Simulation summary

Formula, Space group, Case, Functional, Calculated energy gap [eV], observed
ZnSnBr₆, -, "nanosheet, at the lattice parameters of ZnGeBr₆", GLLB-SC, 3.62, -
Zn₂In₂S₅, -, "nanosheet, in-plane ε_xx = ε_yy = +2%", DFT (PBE), 0.00, -
Al5P2As3, I-4m2, +2% uniaxial strain along [100], DFT (PBEsol), 1.21, -
CoCuAl₂, P4/mmm, -, DFT (PBEsol), 0.00, -
beta-Ga2O3, C2/m, +3% uniaxial strain along [010], HSE06@PBE, 3.51, unstrained Ga2O3 (C2/m): band gap = 4.8 eV
aluminium nitride, P6₃/mmc, -, PBE0@PBE, 3.64, "AlN (hexagonal): band gap = 6.2 eV (300 K, direct)"
ZnGeN2, P21/c, +1.5% biaxial strain in the (001) plane, DFT (PBEsol), 1.49, unstrained ZnGeN2 (Pna21): band gap = 3.4 eV (photoluminescence)
ordered W₀.₅Mo₀.₅Si₂, Cmmm, -, rSCAN, 0.00, -
ordered GaAs₀.₂₅Sb₀.₇₅, Fmm2, "50% unlike-species pairs, Amm2 ordering", r2SCAN meta-GGA, 0.41, "GaAs0.25Sb0.75 (alloy, F-43m): band gap = 0.68 eV (polycrystal, 300 K, optical)"
potassium hexachloroniobate(V), F-43m, "+2.4% (001) biaxial strain, out-of-plane dimension fixed", HSE06 hybrid DFT, 3.09, -
ordered Ge₂.₅Si₀.₅N₄, R-3m, ε_biax = -2% in the (10-10) plane, DFT (PBEsol), 2.13, -
Nb2CN, P-3m1, +2% biaxial strain in the (0001) plane, DFT (PBEsol), 0.00, -
cubic strontium titanium trioxide, Pm-3m, Pmmm prior to relaxation, DFT-LDA, 1.79, band gap = 3.2 eV (cubic perovskite)
HfZr₂TiO₈, Pmm2, -, GW (G0W0 from PBEsol), 3.95, -
Ba3ZrTi2O9, Cmm2, -, TPSS, 2.38, -
γ-copper monobromide, F-43m, -, HSE06 hybrid DFT, 1.30, "band gap = 2.91 eV (zinc blende, 300 K)"
YIn₄N₅, C2/m, -, r2SCAN meta-GGA, 0.84, -
CdI2-type magnesium dibromide, P-3m1, -, GW (G0W0 from PBE), 6.40, band gap = 8.2 eV
ordered Zr₀.₇₅Hf₀.₂₅O₂, Pmm2, +2% [001] uniaxial strain, RPBE, 4.21, -
ordered Zr₀.₄Ti₀.₆N, R-3m, at 6 GPa, DFT (PBEsol), 0.00, -
SrAl2PbO6, P4/mmm, at 6 GPa, r2SCAN meta-GGA, 0.00, -
lead monotelluride, Fm-3m, -, GW (G0W0 from PBE), 0.91, "band gap = 0.31 eV (rock salt, 300 K)"
double perovskite tricalcium tungstate, -, ε_biax = -0.8% in the (001) plane, HSE06@PBE, 5.01, "unstrained Ca3WO6 (P21/c): band gap = 3.6 eV (powder, diffuse reflectance)"
ordered W₀.₇₅Mo₀.₂₅, R-3m, "+3.6% (11-20) biaxial strain, out-of-plane dimension fixed", DFT (PBE), 0.00, -